First-principles data

Calculations on RbAgZnS2 [Cmme] with r²SCAN yield a volume of 25 Å³/atom. Calculations on SrRuNiSi2 [I-4m2] with r²SCAN yield a volume of 17 Å³/atom. With BEEF-vdW, we obtain for Ca2Nb4Ir3Pt [Amm2] a volume of 21 Å³/atom. With GGA-PBEsol, we obtain for TaTiNi10 [C2/m] a volume of 11 Å³/atom. With r²SCAN, we obtain for SrAl [R-3m] a volume of 37 Å³/atom. With r²SCAN, we obtain for VPt3 [Pmmn] a volume of 15 Å³/atom. When VPt3 (Pm-3m) is measured, the volume is 14.49 Å³/atom (diffraction). Calculations on MnCo2Ga8 [Cmmm] with PET-OMat-S (machine-learned potential) yield a volume of 16 Å³/atom. Calculations on Cr3Pt2Au3 [Cmmm] with HSE (remark: not the ground state) yield a volume of 16 Å³/atom. Calculations on WMoSTeSe2 [Cm] with PET-OMat-S+D3(BJ) (machine-learned potential) yield a volume of 21 Å³/atom. Calculations on NiNbO4 [C2/m] with GGA-PBEsol yield a volume of 12 Å³/atom. Calculations on Ti2ZnAl [P4/mmm] with r²SCAN yield a volume of 16 Å³/atom. With r²SCAN, we obtain for Ba3As2O2Se6 [P-3m1] a volume of 29 Å³/atom. With GGA-PBEsol, we obtain for MnPd2Ga [I4/mmm] a volume of 14 Å³/atom. With r²SCAN, we obtain for Mn2Ir2Ni5 [C2/m] a volume of 12 Å³/atom. With PET-OMat-S (machine-learned potential), we obtain for Ag5Au2 [C2/m] a volume of 18 Å³/atom. Calculations on BaRhPdBi2 [P21/m] with SevenNet-0 (machine-learned potential) yield a volume of 26 Å³/atom. Calculations on HfSn2S2Se4 [C2/m] with PET-OMat-S+D3(BJ) (machine-learned potential) yield a volume of 25 Å³/atom. Calculations on yttrium disulfide (YS2) [P-1] with SevenNet-0+D3(BJ) (machine-learned potential) yield a volume of 23 Å³/atom. With PET-OMAD-S (machine-learned potential), we obtain for BaSbAsP [Cm] a volume of 29 Å³/atom. With optB88-vdW, we obtain for Ba4Rh2AgAuN2 [I4/mmm] a volume of 26 Å³/atom. With PET-MAD-S 1.6 (machine-learned potential), we obtain for V3Rh2 [I4/mmm] a volume of 13 Å³/atom. With SevenNet-0 (machine-learned potential), we obtain for MoCo [Pmma] a volume of 13 Å³/atom. Calculations on AgCu2AsSe2S2 [Fmm2] with r²SCAN yield a volume of 21 Å³/atom. With HSE, we obtain for MoW3Os2Te8 [P1] a volume of 26 Å³/atom. Calculations on HgAlGaSe2Te2 [C2] with r²SCAN yield a volume of 30 Å³/atom. Calculations on Pd2AlS3 [Cm] with r²SCAN yield a volume of 19 Å³/atom. Calculations on Sc4Pd2AuGa [R-3m] with PET-OMat-S (machine-learned potential) yield a volume of 19 Å³/atom. Calculations on BaInGe [P3m1] with PET-OMat-S (machine-learned potential) yield a volume of 33 Å³/atom. Calculations on ScPt4Au [F-43m] with GGA-PBEsol yield a volume of 17 Å³/atom. With rVV10, we obtain for zinc indium selenide (ZnIn2Se4) [P3m1] a volume of 28 Å³/atom. In the lab, ZnIn2Se4 (I-4) shows a volume of 26.60 Å³/atom (diffraction). Calculations on tin(IV) sulfide (SnS2) [P4_2/nmc] with rVV10 yield a volume of 26 Å³/atom. With GGA-PBEsol, we obtain for Ag2TlAlS4 [I-4] a volume of 23 Å³/atom.